{"formula": "rhombohedral Pb2Zn3STe4", "sg": "R3m, no. 160", "xc": "DFT (PBEsol)", "ΔEf [eV/atom]": -0.27}
{"formula": "NiAs-type NbS", "sg": "P63/mmc", "case": "-1.5% uniaxial strain along [1-100]", "xc": "hybrid DFT (HSE06)", "average volume per atom [Å3/atom]": 15.2, "measured": "unstrained NbS (P63/mmc): volume = 15.42 Å³/atom (diffraction)"}
{"formula": "orthorhombic CsRbAg2SSe", "sg": "Amm2, no. 38", "xc": "BLYP+D3", "electron effective mass [mₑ]": 0.45}
{"formula": "trigonal W4RuRhAl6", "sg": "P-3m1, no. 164", "xc": "PET-OMat-S (machine-learned potential)", "second-order elastic constant C44 [GPa]": 110.3, "VRH Poisson's ratio": 0.247, "longitudinal sound speed in the polycrystalline material [km s⁻¹]": 5.718, "transverse wave speed cT in a polycrystalline solid [km s⁻¹]": 3.314, "Debye temperature derived from elastic moduli [K]": 448.0}
{"formula": "trigonal PbCd2Te3", "sg": "P3m1, no. 156", "xc": "hybrid DFT (HSE06)", "calculated band gap [eV]": 1.48}
{"formula": "tetragonal CrGeO4", "sg": "P-421m, no. 113", "case": "lattice parameters set to MoGeO4 values", "xc": "DFT (r2SCAN)", "DOS within ~0.4 eV of EF [states/eV per atom]": 0.221, "spin polarization near the Fermi level [%]": 97.55, "maximum local spin moment [μ_B]": 2.312}
{"formula": "rhombohedral GaSb2Se", "sg": "R3m, no. 160", "xc": "vdW-DF-cx", "DOS within ~0.2 eV of EF [states/eV per atom]": 0.435, "⟨vF⟩ [10⁵ m/s]": 6.205}
{"formula": "monoclinic Ga6AlN2As5", "sg": "Cm, no. 8", "case": "-3.6% uniaxial deformation along [010]", "xc": "hybrid DFT (HSE06)", "calculated minimum direct band gap [eV]": 0.561, "strain energy [meV/atom]": 11.40, "uniaxial tensile stress (negative in compression) [GPa]": -5.399}